Calculated properties

At the HSE06 level, NaScS2 (R-3m) shows a computed energy band gap of 2.71 eV.

At the HSE06 level, Ta2SnO6 (P2/c, monoclinic) shows a computed energy band gap of 3.09 eV.

At the HSE06 level, (SF3)(BF4) (R3) shows a computed energy band gap of 7.46 eV.

At the HSE06 level, BiAgO2 (Aem2, orthorhombic) shows a computed energy band gap of 1.86 eV.

According to HSE06, CsGe2I5 (C2/m, monoclinic) has a computed energy band gap of 1.55 eV.

At the HSE06 level, MgSiTeO6 (P312, trigonal) shows a computed energy band gap of 5.37 eV.

At the HSE06 level, defect chalcopyrite cadmium thioaluminate shows a computed energy band gap of 4.03 eV. Measurements on CdAl2S4 (I-4) find a band gap of 3.94 eV (single crystal, 85 K, transmittance and reflectance).

At the HSE06 level, CsMnH3 (P63/mmc) shows a computed energy band gap of 2.41 eV.

At the GW (G0W0 from r²SCAN) level, Be3HgTe4 (C2, monoclinic) (start: r²SCAN) shows a computed energy band gap of 2.83 eV.

According to HSE06, Cu3K2S2Br (R-3m, rhombohedral) has a computed energy band gap of 2.58 eV.

At the HSE06 level, MnTi4(PO4)6 (R-3) shows a computed energy band gap of 4.07 eV.

At the HSE06 level, NaSbTeO6 (P312, trigonal) shows a computed energy band gap of 4.42 eV.

At the r²SCAN+rVV10 level, Pt3Te8 (R-3, rhombohedral) shows a computed energy band gap of 0.00 eV.

At the HSE06 level, ZnSi7P2 (R3m) shows a computed energy band gap of 0.00 eV.

According to r²SCAN+rVV10, In3SbSe2 (I4/mmm, tetragonal) has a computed energy band gap of 0.00 eV.

At the TASK level, AgIn2AsS2 (P-4m2) shows a computed energy band gap of 0.99 eV.